In the lab, BNH2 (P43212) at ambient pressure shows a volume of 10.14 Å³/atom (diffraction).
Task: estimate the r2SCAN+D4 result for crystalline borazine (BNH$_{2}$) (at 2 GPa).
Answer: volume 8 A^3/atom

Q: What does MACE-MPA-0 (machine-learned potential) give for VCrGaC [P3m1] (P3m1 order with 33% unlike pairs)?
A: The volume is 12 A^3/atom.

Q: What does PET-MAD-S 1.6 (machine-learned potential) give for ZrTiIr$_{6}$ [Fm$\bar{3}$m]?
A: The volume is 15 A^3/atom.

Task: estimate the EAM (force field) result for Zr$_{3}$W [Immm].
Answer: volume 21 A^3/atom

Task: estimate the BEEF-vdW result for CsZnP [P$\bar{6}$m2].
Answer: volume 30 A^3/atom

Q: What does PBEsol give for K$_{4}$Li$_{2}$AlGaP$_{4}$ [I222] ((001) plane strained biaxially by +0.75%)?
A: The volume is 23 A^3/atom.

Task: estimate the r2SCAN0 result for MgY$_{2}$HfO$_{6}$ [R$\bar{3}$].
Answer: volume 12 A^3/atom

Q: What does HSE06 give for BaSrCd2 [R3m]?
A: The volume is 43 A^3/atom.